Calculated properties

Cs₂SnClBr₅ in I4mm was studied in DFT-HSE06, where its theoretical band gap Eg equals 2.83 eV.

Cu₄Si in I4/m (-0.5% uniaxial strain along [110]) was studied in DFT-HSE06, where its theoretical band gap Eg equals 0.00 eV.

NbW3S3Se5 in P3m1 (at 3 GPa) was studied in HSE06+D3(BJ), where its theoretical band gap Eg equals 0.00 eV.

Within TPSS, ScGaO₃ in Pmn2₁ is found to have a theoretical band gap Eg of 3.15 eV.

Within N12, Sc₄Ir₂Mg in R3̄m (on the lattice of Sc4Ir2Zn) is found to have a theoretical band gap Eg of 0.00 eV.

Within BEEF-vdW, TiHfZrTaSe8 in Cm (at 1 GPa) is found to have a theoretical band gap Eg of 0.00 eV.

Within evGW0@r2SCAN, NiWO4 in P2/c (spins up-up-down-down) is found to have a theoretical band gap Eg of 3.74 eV. In the lab, NiWO4 (wolframite, P2/c) shows a band gap of 2.97 eV.

Within AM05, Sc₂AlCo₃ in R3̄m is found to have a theoretical band gap Eg of 0.00 eV.

Mn₄OsGe in Cmmm was studied in DFT-PBEsol (remark: doubtful), where its theoretical band gap Eg equals 0.00 eV.

Within DSH, P2-NaCoO2 in P63/mmc is found to have a theoretical band gap Eg of 5.70 eV.

C2H8ZnN2O4Te2 in P21/c (at 8 GPa) was studied in DFT-HSE06, where its theoretical band gap Eg equals 2.89 eV.

Sc₂PbZrO₆ in R3 was studied in GW (G₀W₀@r2SCAN), where its theoretical band gap Eg equals 4.38 eV.

MgZrPd₂ in P6₃/mmc was studied in vdW-DF-cx, where its theoretical band gap Eg equals 0.00 eV.

RbGeCl₃ in R3̄ was studied in evGW0@r2SCAN, where its theoretical band gap Eg equals 6.98 eV. In the lab, RbGeCl3 (P21/m) shows an optical gap of 3.9 eV (powder, UV-visible absorption edge).

Within SCAN+rVV10, K₂Ag in P6/mmm is found to have a theoretical band gap Eg of 0.00 eV.

Within SCAN+rVV10, Li3ClI2 in Imm2 is found to have a theoretical band gap Eg of 4.74 eV.